First-principles data

[DFT (PBEsol)] NaBiO2 (sodium bismuth oxide) [C2/c, no. 15]: unit-cell edge length c = 5.899 angstrom, mass per unit volume = 7.205 g/cm3, lattice parameter β (conventional cell) = 126.7 °; vs measured: a = 7.392, b = 7.255, c = 5.882 Å (diffraction, on the paper's own axes)
[DFT (r2SCAN)] Nb8AsP7 [Cmm2, no. 35], at 3 GPa: density of states within about 0.4 eV of the Fermi energy = 0.220 states/eV per atom
[optB88-vdW] BaGeS2 [Pm, no. 6]: enthalpy of formation = -1.45 eV/atom
[DFT (PBEsol)] Ca-Hf-Ir-Al compound CaHfIrAl [F-43m, no. 216] (remark: doubtful: two programs disagree under PBEsol): harmonic average of the effective mass of holes over crystal directions = 0.631 m_0
[hybrid DFT (HSE06)] La2ScAlO6 (lanthanum scandium aluminum oxide) [P-6m2, no. 187]: calculated direct band gap = 2.881 eV
[DFT (LDA)] YRuSi (yttrium ruthenium silicide) [P4/nmm, no. 129], on the lattice of YNiSi: calculated band-gap energy = 0.00 eV
[hybrid DFT (HSE06)] SrNiF6 (strontium nickel fluoride) [R-3, no. 148]: calculated direct band gap = 4.414 eV
[hybrid DFT (HSE06)] Te [P3121]: calculated direct band gap = 1.082 eV; vs measured: band gap = 0.32 eV (hexagonal, electrical conductivity)
[DFT (PBEsol)] KCuCl2 (potassium copper chloride) [I-42d, no. 122], -0.75% biaxial strain in the (001) plane: calculated direct band gap = 1.405 eV
[DFT (PBEsol)] Cu2SnGeP4 [I-4, no. 82]: density of states within about 0.2 eV of the Fermi energy = 0.481 states/eV per atom
[TASK] W2MnS4Se2 [P3m1, no. 156] (remark: not the ground state): density of states within about 0.2 eV of the Fermi energy = 0.122 states/eV per atom, spin polarization near the Fermi level = 99.21 %, largest local spin magnetic moment μ_spin = 3.629 μ_B
[DFT (PBEsol)] AlB3P2As2 [P3m1, no. 156], -1% biaxial strain in the (0001) plane: density of states within about 0.2 eV of the Fermi energy = 0.267 states/eV per atom, elastic strain energy = 1.225 meV per atom, ⟨σ∥⟩ (tension positive) = -1.101 GPa